crystal, space group, case, theory, remark, result, observed
Cu3Au-type PtNi3, -, -, DFT (PBE), without LO-TO splitting, highest Γ-point phonon frequency 247 cm-1, -
TiF2Cl2, Cmmm, ε_biax = -0.5% in the (010) plane, r2SCAN meta-GGA, doubtful, effective mass of electrons 1.46 m0, -
cubic barium zirconium oxide, Pm-3m, -, DFT (PBE), without LO-TO splitting, highest Γ-point phonon frequency 469 cm-1, "highest zone-centre phonon 516 cm⁻¹ (cubic perovskite, single crystal, infrared reflectivity with Kramers-Kronig analysis)"
Zn2SSe, P3m1, -, DFT (PBE), -, lowest zone-center optical phonon frequency (negative if imaginary) 59.32 cm-1, -
perovskite potassium trifluoronickelate, -, ε_biax = +1.5% in the (001) plane, r2SCAN meta-GGA, not the ground state, volume 13.2 Å^3/atom, -
HfZrO4, C2/m, -, MACE-MPA-0 (machine-learned potential), -, enthalpy of formation -3.55 eV/atom, -
InGaS2, P-6m2, -2.4% uniaxial deformation along [0001], PBE+D3(BJ), -, average transverse strain 0.302 %, -
Zr3Co3Ge2Si, P-6, -, DFT (PBEsol), -, volume 14.8 Å^3/atom, -
Ba2NbTiO6, P4/mmm, ε_biax = +2% in the (110) plane, SCAN, -, DOS near E_F (about ±0.2 eV) 0.213 states/eV per atom, -
RbNaLi2Cl6, Pmm2, pressure: 4.5 GPa, HSE06 hybrid DFT, -, calculated E_g 0.00 eV, -
CoAuAgPb, R-3m, at 5 GPa, DFT (PBEsol), -, net magnetization 0.33 μB per atom, -
Hf3Zr3CN5, Cm, -, DFT (PBE), -, DOS near E_F (about ±0.4 eV) 0.259 states/eV per atom, -
Ga3AlN4, Pm, -, DFT (PBEsol), -, shortest N–neighbor distance in the first coordination shell 1.895 Å; maximum distance from N to its first-shell neighbors 1.961 Å, -
2H-GaAgO2, P63/mmc, -, r2SCAN meta-GGA, -, volume 12.0 Å^3/atom, "GaAgO2 (Pna21): volume 13.59 Å³/atom (293 K, diffraction)"
Cd2SSe, P3m1, -3% biaxial strain in the (0001) plane, Stillinger-Weber (force field), -, strain energy 19.44 meV atom⁻¹; mean in-plane stress (negative in compression) -4.093 GPa, -
Cr5In3Ge, P-3c1, -, DFT (PBE), -, unit-cell parameter a 8.188 Å; cell parameter along the c axis 5.341 Å, -
KNbO3, Amm2, started as Amm2, WC, -, calculated E_g 2.15 eV, -
Sc3In2N5, C2/m, "+1% uniaxial strain along [001], other dimensions held", MACE-MPA-0 (machine-learned potential), -, strain energy 1.176 meV atom⁻¹; uniaxial normal stress (compression negative) 3.102 GPa, -
AuCu3-type ScIn3, Pm-3m, -, PET-OMat-S (machine-learned potential), -, volume 23.5 Å^3/atom, volume 22.18 Å³/atom (diffraction)
HfTiSi, F-43m, -, PET-OMat-S (machine-learned potential), -, volume 20.7 Å^3/atom, -
Mg3ZnO4, C2/c, -, DFT (PBE), -, crystallographic density D_x 4.314 g/cm³; average nearest-neighbor distance 2.123 Å; unit-cell parameter a 10.45 Å; cell length b 6.039 Å; cell parameter along the c axis 5.234 Å; conventional unit-cell parameter β 109.5 °, -
HfTi7N8, P2/m, ε_biax = -1% in the (100) plane, PET-OMAD-S (machine-learned potential), -, strain energy 3.331 meV atom⁻¹; mean in-plane stress (negative in compression) -5.606 GPa, -
Zn4HgTe5, Imm2, -, PET-MAD-S 1.6+D3(BJ) (machine-learned potential), -, volume 29.2 Å^3/atom, -
simple cubic germanium, Pm-3m, -, rVV10, -, volume 20.2 Å^3/atom, "Ge (Fd-3m): volume 22.64 Å³/atom (298 K, diffraction)"
Zr3Si3N8, R-3m, -, DFT (PBEsol), -, volume 10.8 Å^3/atom, -
AgSbCl4, C2/m, "+3% biaxial strain in (100), no Poisson relaxation", PBE+D3(BJ), -, strain energy 5.964 meV atom⁻¹; mean in-plane stress (negative in compression) 1.266 GPa, -
LiNbO3-type magnesium titanium trioxide, R3c, -, rigid-ion Morse (force field), -, Voigt–Reuss–Hill shear modulus 103.8 GPa; VRH Young's modulus 264.4 GPa; elastic tensor component C11 344.9 GPa; elastic tensor component C12 127.1 GPa; elastic tensor component C13 119.4 GPa; elastic tensor component C33 333.3 GPa, -
TaTe2 (tantalum(IV) telluride), Pa-3, -, rev-vdW-DF2, -, DOS near E_F (about ±0.4 eV) 1.174 states/eV per atom, -
YSc2InN4, Pmm2, ε_biax = +2% in the (001) plane, DFT (PBEsol), -, unit-cell parameter a 3.335 Å; cell length b 4.720 Å; cell parameter along the c axis 6.458 Å; crystallographic density D_x 5.711 g/cm³; average nearest-neighbor distance 2.282 Å; shortest Y–neighbor distance in the first coordination shell 2.363 Å, -
VSnSe4, P2/m, -, PBE+D3(BJ), -, unit-cell parameter a 5.684 Å; cell length b 3.559 Å; cell parameter along the c axis 6.647 Å; crystallographic density D_x 6.000 g/cm³; average nearest-neighbor distance 2.539 Å; conventional unit-cell parameter β 91.74 °, -
Sr2TiNbO6, P4/mmm, pressure: 4 GPa, DFT (PBE), -, volume 12.5 Å^3/atom, -
Si5C4Sn, R3m, -, rev-vdW-DF2, -, volume 13.4 Å^3/atom, -